Within WC, L12 NbRh3 is found to have a volume of 14.4 Å³ per atom. Experiment gives it a volume of 14.43 Å³/atom (diffraction).
Within r²SCAN, triclinic InFeCl6 (space group P-1, No. 2) is found to have a highest zone-centre vibration of the computed cell of 315.7 cm⁻¹.
tetragonal magnesium chloride (space group P42/mnm, No. 136) was studied in PBEsol (remark: without LO-TO splitting), where its top optical phonon equals 316 cm⁻¹.
Within MACE-MPA-0 (machine-learned potential), tetragonal MgRuAs (space group P4/nmm, No. 129) is found to have a shear modulus (Hill average) of 45.71 GPa, a Young's modulus (Hill average) of 119.2 GPa, an elastic constant C11 of 168.5 GPa, an elastic constant C12 of 67.19 GPa, an elastic constant C13 of 67.47 GPa and an elastic constant C33 of 171.2 GPa.